Calculated properties

- MnPS3 (C2/m), uniaxially strained by +2.25% along [010]: r²SCAN+rVV10 average volume per atom 20.6 Å³ per atom
- MnCoPdNi (Pmmm): LDA net spin moment 1.29 μB per atom
- NiInSn (F-43m): r²SCAN E_f -0.21 eV atom⁻¹
- magnesite (MgCO3) (R-3c), under biaxial strain of +3% in the (0001) plane, other dimensions fixed: PBE static k value 8.3 [measured: unstrained MgCO3 (R-3c): static permittivity 6.61 (powder, coaxial line at 900 MHz)]